Crystal, Symmetry, Case, Theory, Remark, Highest Γ-point phonon frequency [cm-1], experiment
CdZn3Te4, P-4m2, "+1.6% biaxial strain in the (001) plane, other dimensions held", r2SCAN meta-GGA, without LO-TO splitting, 183, -
K₃MgCdBiO₆, "C2, #5", -, HSEsol, without LO-TO splitting, 563, -
WNi3, I4/mmm, -, DFT (PBEsol), without LO-TO splitting, 269, -
BeZn₂S₃, "Imm2, #44", -, r2SCAN meta-GGA, without LO-TO splitting, 535, -
SrMg₂Bi₂, "I4/mmm, #139", (001) plane strained biaxially by -2%, SevenNet-l3i5+D3(BJ) (machine-learned potential), without LO-TO splitting, 231, -
AuInTe₂, "P1, #1", "+1.6% (001) biaxial strain, out-of-plane dimension fixed", DFT (PBEsol), without LO-TO splitting, 180, -
TiTa₂W, "P4/mmm, #123", -, SevenNet-l3i5 (machine-learned potential), without LO-TO splitting, 250, -
Ba₄AsSe₂F, "P2/m, #10", -, r2SCAN meta-GGA, without LO-TO splitting, 158, -
VP, "Cmcm, #63", -, r2SCAN meta-GGA, without LO-TO splitting, 468, -
CsK₃AuCl₃, "Pm3̄m, #221", -, r2SCAN meta-GGA, without LO-TO splitting, 161, -
Cd₃Hg₂Zn₃S₈, "P3m1, #156", at p = 3 GPa, DFT (PBEsol), without LO-TO splitting, 352, -
InB₃As₄, "R3m, #160", at p = 10 GPa, PET-MAD-S 1.6 (machine-learned potential), without LO-TO splitting, 742, -
BeGa₂SiN₄, "I4̄2m, #121", -, r2SCAN meta-GGA, without LO-TO splitting, 805, -
BaScGa, "P4/nmm, #129", -, HSE06 hybrid DFT, without LO-TO splitting, 200, -
Ag2Pd3Zn, P4/mmm, -, r2SCAN meta-GGA, without LO-TO splitting, 217, -
NbTiSi, "I4/mmm, #139", -, r2SCAN meta-GGA, without LO-TO splitting, 401, -
SnGe₄, "R3m, #160", -, r2SCAN meta-GGA, without LO-TO splitting, 282, -
Fe4Sn3, I4/mmm, -, r2SCAN meta-GGA, without LO-TO splitting, 240, -
CaZn₂O₃, "Immm, #71", -, MACE-MPA-0 (machine-learned potential), without LO-TO splitting, 578, -
PbCd3Se2Te2, Amm2, -, r2SCAN meta-GGA, without LO-TO splitting, 188, -
NbMo₂C, "Cmcm, #63", -, r2SCAN meta-GGA, without LO-TO splitting, 497, -
MgZnTe₂, "Pmc2₁, #26", (100) plane strained biaxially by -2.4%, DFT (PBEsol), without LO-TO splitting, 268, -
NaCN, "Pnma, #62", -, DFT (PBEsol), without LO-TO splitting, 2113, -
Hg2Cd4SeTe5, P3m1, -, DFT (PBEsol), without LO-TO splitting, 181, -
PdPt₂Sb₂, "R3̄m, #166", "+2% [11̄00] uniaxial strain, lateral dimensions fixed", DFT (PBEsol), without LO-TO splitting, 183, -
RuTiAl, "I4mm, #107", -, SevenNet-l3i5 (machine-learned potential), without LO-TO splitting, 323, -
wurtzite InAs, "P6₃mc, #186", +1% [112̄0] uniaxial strain, PET-MAD-S 1.6 (machine-learned potential), without LO-TO splitting, 208, "InAs (P63mc): highest zone-centre phonon 217.2 cm⁻¹ (nanostructure, 78 K, Raman scattering)"
Hf₂PdSi₂, "Immm, #71", at p = 4.5 GPa, HSEsol, without LO-TO splitting, 488, -
layered hexagonal MgMoN₂, -, -, r2SCAN meta-GGA, without LO-TO splitting, 793, -
NaCoF6, R-3, -, CHGNet 0.3.0 (machine-learned potential), without LO-TO splitting, 479, -
Zn₄STe₃, "Pmm2, #25", -, DFT (PBEsol), without LO-TO splitting, 287, -
Sr₃Ti₂PbO₉, "P3̄m1, #164", -, HSE06 hybrid DFT, without LO-TO splitting, 830, -